First-principles data

Q: What does DFT (LDA) give for ordered In0.6Ga0.4P0.4As0.6 (11-20) in R3m, #160 (4.1 Å thick layer)?
A: The electron affinity is 3.73 eV.

Task: estimate the DFT-PBE result for a Sb-on-Te substitution (site 1 of 2) in Cd3SSeTe in P1, #1 (1 out of 4).
Answer: ΔE_sub 1.32 eV

Task: estimate the DFT-PBEsol result for B27 iron monoboride (0 0 1) (4.0 Å thick layer).
Answer: average nearest-neighbor distance ⟨dNN⟩ 1.866 Å, separation of the film's two opposite outermost atomic planes 2.859 Å and smallest interatomic separation 1.678 Å

Q: What does LAK give for the (10-10) surface of wurtzite GaSb in P63mc (11.2 Å film)?
A: The electron affinity is 3.89 eV.
Experimentally, GaSb (zincblende, F-43m) has an electron affinity of 4.03 eV (298 K).

Q: What does r2SCANh give for a neutral vacancy on the P sublattice (site 2 of 7) in GaIn6P7 in R3m, #160 (42 atoms per supercell) (remark: doubtful)?
A: The net spin magnetic moment per cell is 1 μB.

Q: What does HSE06@PBE give for stishovite (silica) in P42/mnm, #136?
A: The calculated band gap is 7.17 eV.
In the lab, it shows an optical gap of 8.75 eV (single crystal, 290 K, optical absorption threshold).

Task: estimate the revPBE result for TaTiSi2 (1 0 0) in Cmmm, #65 (7.1 Å thick layer) (remark: doubtful: it includes the strain energy of another functional's geometry).
Answer: surface formation energy 1.81 J/m2

Q: What does HSEsol give for a sheet of 4H-SnS2 in P63mc (3 layers)?
A: The IP is 7.28 eV.
When SnS2 (P-3m1) is measured, the ionisation energy is 6.54 eV.

Task: estimate the DFT-r2SCAN result for boron subphosphide (B6P) in R-3m, #166.
Answer: formation energy per atom -0.33 eV atom⁻¹
Experiment gives B6P (R-3m) a formation enthalpy of -129.7 kJ/mol, or -0.19204 eV/atom (298 K, from white phosphorus; uncertainty up to 25 kcal/mol; assumed Debye temperature used, vapour equilibrium).

Task: estimate the HSEsol result for Te substituting for I in Sr2H3I in P-3m1 (1 in 4) (remark: doubtful).
Answer: net spin magnetic moment per cell 0.498 μB and highest spin magnetic moment among all atomic sites 0.098 μB

Task: estimate the DFT-PBEsol result for the (11-20) surface of GaAlSb2 in R3m (4.3 Å film).
Answer: calculated band gap 1.18 eV

Q: What does DFT-PBEsol give for ordered Cd0.5Zn0.5S (11-20) in R3m, #160 (5.9 Å thick layer)?
A: The average nearest-neighbor distance ⟨dNN⟩ is 2.345 Å, the separation of the film's two opposite outermost atomic planes is 4.496 Å and the smallest interatomic separation is 2.240 Å.